Calculated properties

hexagonal CaNi2Ga in #194 by TM => density of states within about 0.2 eV of the Fermi level 0.629 states/eV per atom
trigonal HfTiBr6 in #162, +4.5% (11-20) biaxial strain by DFT-PBEsol => density of states within about 0.2 eV of the Fermi level 0.779 states/eV per atom, spin polarisation near the Fermi level 83.29 %
monoclinic NiV2Se6 in #12 by optPBE-vdW => density of states within about 0.2 eV of the Fermi level 0.321 states/eV per atom
B2 TiAu in #221, at p = 5 GPa by r²SCAN+SOC => density of states within about 0.2 eV of the Fermi level 0.787 states/eV per atom, largest spin moment on one atom 0.799 μB, largest orbital moment on one atom, in size 0.028 μB; vs lab value: TiAu (orthorhombic Pmma) at ambient pressure: ordered moment 0.15 μB (for Ti, neutron diffraction)
Hf2Co6C in Fm-3m by hybrid DFT (HSE06) => density of states within about 0.2 eV of the Fermi level 0.204 states/eV per atom, spin polarisation near the Fermi level 59.84 %, largest spin moment on one atom 0.600 μB
monoclinic Ag7Cu3 in #12 by r²SCAN+D3(BJ)-ATM => density of states within about 0.2 eV of the Fermi level 0.259 states/eV per atom
orthorhombic La2CoFeSi4 in #38 by DFT-PBEsol => density of states within about 0.2 eV of the Fermi level 0.510 states/eV per atom
MAX-phase V2GaC, under biaxial strain of +2.4% in the (10-10) plane, other dimensions fixed by DFT (r2SCAN) => density of states within about 0.2 eV of the Fermi level 0.598 states/eV per atom, energy relative to the unstrained cell 18.47 meV/atom, mean in-plane stress, positive in tension 9.889 GPa
rhombohedral TaPtNi2Al4 in #160 by DFT-PBEsol => density of states within about 0.2 eV of the Fermi level 0.318 states/eV per atom
orthorhombic MoPt2 in #71, at p = 8 GPa by DFT (LDA) => density of states within about 0.2 eV of the Fermi level 0.586 states/eV per atom, mean Fermi velocity 5.560 10⁵ m/s
CdAsP in C2, at 1.5 GPa by hybrid DFT (HSE06) => density of states within about 0.2 eV of the Fermi level 0.239 states/eV per atom
orthorhombic Ti3Sn in #63 by optPBE-vdW => density of states within about 0.2 eV of the Fermi level 0.980 states/eV per atom
tetragonal SrPdGe3 in #107 by hybrid DFT (HSE06) => density of states within about 0.2 eV of the Fermi level 0.322 states/eV per atom, shear modulus (Hill average) 27.67 GPa, Young's modulus (Hill average) 74.28 GPa, elastic constant C11 97.79 GPa, elastic constant C12 65.89 GPa, elastic constant C13 66.16 GPa
monoclinic Ag2Te2S in #12, ε = +3% along [010], all other strain components zero by DFT-PBEsol => density of states within about 0.2 eV of the Fermi level 0.452 states/eV per atom, energy relative to the unstrained cell 4.579 meV/atom, uniaxial stress, positive in tension 1.821 GPa
D019 MoCo3 in P63/mmc, +1% biaxial strain in the (0001) plane by DFT (LDA) => density of states within about 0.2 eV of the Fermi level 1.035 states/eV per atom, spin polarisation near the Fermi level -0.06 %, largest spin moment on one atom 0.038 μB
monoclinic YZrFeGe2 in #12 by WC => density of states within about 0.2 eV of the Fermi level 0.704 states/eV per atom
tetragonal Y2Ga2Sn2N in #139, lattice parameters set to Y2Ga2Ge2N values by DFT (r2SCAN) => density of states within about 0.2 eV of the Fermi level 0.369 states/eV per atom
Ca3Ag2Al in P4/mmm by DFT (r2SCAN) => density of states within about 0.2 eV of the Fermi level 0.621 states/eV per atom
monoclinic TlFeSe2 in #12 by v2-sregTM (remark: not the ground state; doubtful) => density of states within about 0.2 eV of the Fermi level 0.683 states/eV per atom
Fe3CoPtNi in P4mm by rMS-RPBEl => density of states within about 0.2 eV of the Fermi level 0.919 states/eV per atom, spin polarisation near the Fermi level -70.93 %, largest spin moment on one atom 3.012 μB
tetragonal GdSc2ZnN in #123 by PBEsol+SOC => density of states within about 0.2 eV of the Fermi level 0.797 states/eV per atom, largest spin moment on one atom 6.825 μB, largest orbital moment on one atom, in size 0.019 μB
AgNi2Sn4 in R-3m by DFT-PBEsol (remark: doubtful) => density of states within about 0.2 eV of the Fermi level 0.346 states/eV per atom
tetragonal CeMnCuGe2 in #119 by DFT (r2SCAN) (remark: doubtful: the cell isn't fully relaxed) => density of states within about 0.2 eV of the Fermi level 1.866 states/eV per atom, spin polarisation near the Fermi level 70.51 %, largest spin moment on one atom 3.718 μB
Zr3NbAl2C2 in P3m1, on the lattice of Zr3NbIn2C2 by N12 => density of states within about 0.2 eV of the Fermi level 0.379 states/eV per atom
tetragonal PbHgS2 in #123 by DFT (LDA) => density of states within about 0.2 eV of the Fermi level 0.349 states/eV per atom
Zr2AlC MAX phase in #194 by SG4 => density of states within about 0.2 eV of the Fermi level 0.338 states/eV per atom
rock-salt NiO, -0.8% (001) biaxial strain by DFT (LDA) (remark: not the ground state) => density of states within about 0.2 eV of the Fermi level 0.889 states/eV per atom, mean Fermi velocity 4.262 10⁵ m/s, largest spin moment on one atom 0.000 μB; vs lab value: unstrained NiO (Fm-3m): ordered moment 2.2 μB (for Ni, 300 K, magnetic X-ray scattering)
rhombohedral Sr2AgGa in #160 by MS-B86bl => density of states within about 0.2 eV of the Fermi level 0.751 states/eV per atom, mean Fermi velocity 3.822 10⁵ m/s
trigonal TaSn2SSe5 in #156, -0.75% (0001) biaxial strain by HSE06+D3(BJ) => density of states within about 0.2 eV of the Fermi level 0.199 states/eV per atom
orthorhombic Mn3Co5 in #25, +3% (001) biaxial strain by DFT-PBEsol => density of states within about 0.2 eV of the Fermi level 1.324 states/eV per atom, spin polarisation near the Fermi level 8.21 %, largest spin moment on one atom 1.240 μB, mean in-plane stress, positive in tension 14.96 GPa
MoPtGa in Cmmm, -1% uniaxial strain along [100] by hybrid DFT (HSE06) (remark: doubtful: it relaxed to a cell whose proportions differ from the given one's by over 8%) => density of states within about 0.2 eV of the Fermi level 0.254 states/eV per atom, energy relative to the unstrained cell 0.157 meV/atom, uniaxial stress, positive in tension -0.652 GPa
cubic Ta3Ag in #223 by MS-B86bl => density of states within about 0.2 eV of the Fermi level 1.476 states/eV per atom